{"compound": "cubic LiVPtHg", "space_group": "F4̄3m", "system": "in the LiVPtZn lattice", "method": "HSE12+SOC", "calculated electronic band gap [eV]": 0.77}
{"compound": "In3Ba2SrAsSb2", "space_group": "Amm2", "method": "PBEsol+D3(BJ)", "remark": "doubtful: it includes the strain energy of another functional's geometry", "formation energy [eV per atom]": -0.62}
{"compound": "rhombohedral Li₂InBiCl₆", "space_group": "R3̄", "method": "DD-r2SCANH", "calculated electronic band gap [eV]": 4.89}
{"compound": "monoclinic ordered Hf₀.₇₅Zr₀.₂₅Ru", "space_group": "C2/m", "method": "PBEsol", "formation energy [eV per atom]": -0.73}
{"compound": "rhombohedral In₄Al₃Sb₇", "space_group": "R3m", "method": "HSE06", "calculated smallest valence-to-conduction band gap at the same k-point [eV]": 0.878}
{"compound": "monoclinic Mn₄P₃", "space_group": "C2/m", "method": "HSE06", "remark": "doubtful: it includes the strain energy of another functional's geometry", "formation energy [eV per atom]": -0.06}
{"compound": "CrVO4-type PVO4", "space_group": "Cmcm", "system": "spins up-down-up-down", "method": "LDA", "magnetic moment per atom [μ_B/atom]": 0.00}
{"compound": "cubic NbS₂", "space_group": "Pa3̄", "method": "rVV10", "polycrystalline shear wave velocity [km/s]": 2.750, "elastic-constant Debye temperature TD [K]": 343.6, "lab value": "NbS2 (2H, P63/mmc): Debye temperature 259 K (calorimetric, heat capacity)"}
{"compound": "tetragonal ordered RaSrSi₀.₅Ge₀.₅", "space_group": "P4̄m2", "method": "AK13", "remark": "doubtful", "conduction-band effective mass [m0]": 2.03}
{"compound": "tetragonal ScRh₅Sb", "space_group": "P4/mmm", "method": "PET-MAD-S 1.6 (machine-learned potential)", "remark": "without LO-TO splitting", "highest phonon wavenumber at q = 0 (without LO–TO splitting) [cm-1]": 248}
{"compound": "hexagonal ordered Cs₂KSb₀.₅P₀.₅", "space_group": "P6̄m2", "method": "PET-MAD-S 1.6 (machine-learned potential)", "atomic volume [Å^3/atom]": 46.7}
{"compound": "Ba3SiS", "space_group": "Imma", "method": "LDA", "atomic volume [Å^3/atom]": 37.8}
{"compound": "rhombohedral InGa₄NAs₄", "space_group": "R3m", "method": "WC", "remark": "doubtful: it includes the strain energy of another functional's geometry", "formation energy [eV per atom]": -0.25}
{"compound": "trigonal Pb₅CdSeTe₅", "space_group": "P3m1", "method": "PET-OMAD-S (machine-learned potential)", "K0 [GPa]": 43}
{"compound": "hexagonal Zr₃Ni₃Ge₂Si", "space_group": "P6̄2m", "method": "r2SCAN+rVV10", "formation energy [eV per atom]": -0.82}
{"compound": "BaSiS3", "space_group": "C2/m", "method": "PBEsol+D3(BJ)", "hole conductivity effective mass (directional harmonic mean) [m0]": 1.614}
{"compound": "Cr7Sn", "space_group": "Pm-3", "system": "on the lattice of Cr7Ge", "method": "r2SCAN", "calculated electronic band gap [eV]": 0.00}
{"compound": "Sr2Cu2Cr2TeS5", "space_group": "Pm", "method": "SCAN+rVV10", "conduction-band effective mass [m0]": 0.82}
{"compound": "cubic KMnCl₃", "system": "under biaxial strain of -2% in the (111) plane", "method": "PBEsol", "remark": "doubtful", "conduction-band effective mass [m0]": 2.46}
{"compound": "Ti4VSn3", "space_group": "I4/mmm", "method": "r2SCAN", "calculated density [g/cc]": 6.827, "mean nearest-neighbour (NN) spacing [Å]": 2.894, "a [Å]": 4.215, "c [Å]": 16.39, "average distance from the Sn site to its first coordination shell [Å]": 3.095}
{"compound": "BaSrZn2Sn2", "space_group": "P-3m1", "system": "-2.4% biaxial strain in the (0001) plane, other dimensions held", "method": "rMS-RPBEl", "DOS within ~0.2 eV of EF [states/eV per atom]": 0.286}
{"compound": "hexagonal Ni₇Cu₂", "space_group": "P6̄2m", "method": "LDA", "DOS within ~0.2 eV of EF [states/eV per atom]": 1.666, "spin polarization near the Fermi level [%]": -72.61, "maximum local spin moment [Bohr magnetons]": 0.640}
{"compound": "Cd2Be4Se3Te3", "space_group": "P3m1", "system": "+0.8% biaxial strain in the (0001) plane", "method": "CAM-B3LYP", "calculated smallest valence-to-conduction band gap at the same k-point [eV]": 4.004}
{"compound": "rhombohedral CsDyS₂", "space_group": "R3̄m", "system": "in the CsLuS₂ lattice", "method": "HSE06", "calculated electronic band gap [eV]": 0.00}
{"compound": "orthorhombic Mn₂N", "space_group": "Pnnm", "system": "under biaxial strain of +2% in the (001) plane", "method": "PET-OMat-S (machine-learned potential)", "atomic volume [Å^3/atom]": 10.1}
{"compound": "monoclinic CdSr₂O₃", "space_group": "C2/c", "method": "HSE06", "calculated electronic band gap [eV]": 3.18}
{"compound": "tetragonal Pb₄MgS₃Se₂", "space_group": "I4mm", "system": "[100]–[001] shear strain: +3%", "method": "PBEsol", "calculated electronic band gap [eV]": 0.45}
{"compound": "monoclinic Hf₂Pd₃Au₄", "space_group": "C2/m", "system": "+2.4% [010] uniaxial strain", "method": "r2SCAN", "atomic volume [Å^3/atom]": 17.0}
{"compound": "hexagonal Sc₃Pd₂Al₄", "space_group": "P6̄", "system": "in the Sc₃Pd₂In₄ lattice", "method": "HSE06", "calculated electronic band gap [eV]": 0.00}
{"compound": "TiWInC", "space_group": "P63mc", "method": "r2SCAN", "atomic volume [Å^3/atom]": 14.6}
{"compound": "cubic Fe₁₂NiPd₃", "space_group": "Pm3̄m", "system": "in the Fe₁₂Co₃Ni lattice", "method": "HSE06", "magnetic moment per atom [μ_B/atom]": 2.41}
{"compound": "monoclinic Pb₂YNbO₆", "space_group": "C2/m", "system": "under biaxial strain of +0.8% in the (001) plane", "method": "PBEsol", "atomic volume [Å^3/atom]": 14.2}